PBE gives Na8OF3 in R-3m a density of 1.70 g/cm³, an energy above competing phases of 70 meV/atom, a cohesive energy of 2.86 eV/atom and a states at Fermi level of 0.17 per eV per atom.

r2SCAN+rVV10, from the optical spectrum gives Zr2Rh in I4/mcm a plasma energy of the free electrons of 3.67 eV.

phonons alone in r2SCAN, at 300 K gives tetragonal CaCoGeH in P4/nmm, #129 a mean free path of electrons at 300 K in r2SCAN of 9.2 nm.

Experiment gives ZnAs2 (P21/c) a band gap of 0.9 eV (298 K). r2SCAN+D4 predicts that orthorhombic zinc diarsenide in Pna2_1, #33 has a computed band gap of 1.27 eV.

r2SCAN+D4 gives tetragonal ZrGeTe in P4/nmm, #129 a width of the hyperbolic range of photon energy of 0.18 eV, a chroma C* of 3, a lightness L* of 70, a redness a* of -2, a yellowness b* of -3 and a least plasma energy over polarisations of 1.32 eV.

r²SCAN gives monoclinic hafnium titanate in P2/c, #13 an electronic permittivity of 5.39, a lowest optical vibration at Γ of 96 cm⁻¹ and a highest vibration at Γ, with the longitudinal shift of 817 cm⁻¹.

r2SCAN+rVV10 with independent particles and HSE06's gap, at long wavelengths predicts that monoclinic BaP2 in P2_1/c, #14 has a long-wave birefringence by independent particles of 0.434 and a long-wave refractive index by independent particles of 3.06.

Measurements on Pr2O2Se (P-3m1) find a volume of 19.57 Å³/atom (diffraction). r²SCAN gives trigonal praseodymium oxyselenide in P-3m1, #164 a volume of 20.2 Å³/atom.

r²SCAN predicts that triclinic Al3BS6 in P1, #1 has a formation energy of -0.99 eV/atom.

HSE06 predicts that orthorhombic Pb2SeBr2 in Pnma, #62 has a computed band gap of 2.36 eV.

HSE06 predicts that tetragonal ThMn2Si2 in I4/mmm, #139 has a computed band gap of 0.00 eV.

optB86b-vdW predicts that Ca2YN2 in P-3m1 has a net magnetic moment of 0.00 μB/atom.

r²SCAN gives Ca3Hf2Ta2O12 in Pn-3 a density of 6.89 g/cm³ and a cohesive energy of 7.09 eV/atom.

r2SCAN+rVV10 predicts that cubic Cs2LiSbCl6 in Fm-3m, #225 has a formation energy of -1.86 eV/atom.

r²SCAN gives trigonal zinc dibromide in P3_121, #152 (temperature: 300) a lattice thermal conductivity in its best direction at 300 K by the Boltzmann equation in r2SCAN of 0.57 W/(m K), a lattice thermal conductivity in its worst direction at 300 K by the Boltzmann equation in r2SCAN of 0.27 W/(m K), a ratio of the best direction's lattice thermal conductivity to the worst's at 300 K by the Boltzmann equation in r2SCAN of 2.09, a mean lattice thermal conductivity with one isotope of each element at 300 K by the Boltzmann equation in r2SCAN of 0.37 W/(m K), a mean width of the phonons, as a share of their frequency, at 300 K by the Boltzmann equation in r2SCAN of 6.4 % and a share of the lattice thermal conductivity that is tunnelling between modes at 300 K by the Boltzmann equation in r2SCAN of 38 %.

r²SCAN gives Rb3TlF6 in R-3 (remark: without LO-TO splitting) a highest zone-center phonon frequency of 454 cm-1.

r²SCAN predicts that tetragonal Sr5TlGe2 in I4/mcm, #140 has a formation energy of -0.59 eV/atom.

r²SCAN predicts that trigonal LiCu3Zn2 in P-3m1, #164 has a volume of 12.3 Å³/atom.

r²SCAN gives cubic MgPtCd2 in Fm-3m, #225 a least plasma energy over polarisations of 7.95 eV, a share of sunlight that a flat surface absorbs of 26 %, a plasmonic quality −ε1/ε2 at 633 nm of 2.66, a reflectance at 633 nm of 79 %, a transmittance of daylight through a film 10 nm thick of 53 % and a contrast of the reflectance between polarisations at 633 nm of 0 points.

r2SCAN+rVV10 predicts that Na3LuF6 in Cm (remark: without LO-TO splitting) has a highest zone-center phonon frequency of 437 cm-1.

r2SCANh gives Cu3Au-type Pt3Pb a formation energy of -0.19 eV/atom.

r²SCAN predicts that In2ThO4 in P4/mmm has a net magnetic moment of 0.00 μB/atom.

r²SCAN predicts that rhombohedral La2NH in R-3m, #166 has a net magnetic moment of 0.00 μB/atom.

the Bethe-Salpeter equation (on r2SCAN's bands) predicts that Sr2NI in R-3m has a binding energy of the lowest singlet exciton by the Bethe-Salpeter equation of 0.354 eV, a height of the first bright exciton above the lowest singlet of 22 meV and a height of the lowest singlet exciton above the lowest triplet of 44.2 meV.

HSE06 predicts that tetragonal KNbN2 in I-42d, #122 has a computed band gap of 3.17 eV.

r2SCAN+rVV10 gives trigonal SrBeBiH in P3m1, #156 a net magnetic moment of 0.00 μB/atom.

full matrix elements in PBEsol, on HSE06's bands predicts that tetragonal Na2PtH4 in I4/mmm, #139 has a hole mobility from full matrix elements of 1 cm²/(V s).

phonons alone in PBEsol, at 300 K gives rhombohedral Ti4GaC3 in R-3m, #166 a mean free path of electrons at 300 K of 12.6 nm.

PET-MAD, Reuss's bound at 300 K (on a structure that the potential relaxed and DFT didn't) predicts that CaLaAlO4 in I4mm has a Reuss bulk modulus at 300 K by a learned potential of 144 GPa.

r²SCAN gives rhombohedral lanthanum scandium oxide in R3c, #161 (remark: without LO-TO splitting) a highest zone-center phonon frequency of 693 cm-1.

PBE predicts that hexagonal Ba2W3P3 in P-6m2, #187 has a density of 8.31 g/cm³, an energy above competing phases of 14 meV/atom, a cohesive energy of 5.54 eV/atom and a states at Fermi level of 0.24 per eV per atom.

r²SCAN gives tetragonal ThRe2Si2 in I4/mmm, #139 a volume of 17.8 Å³/atom.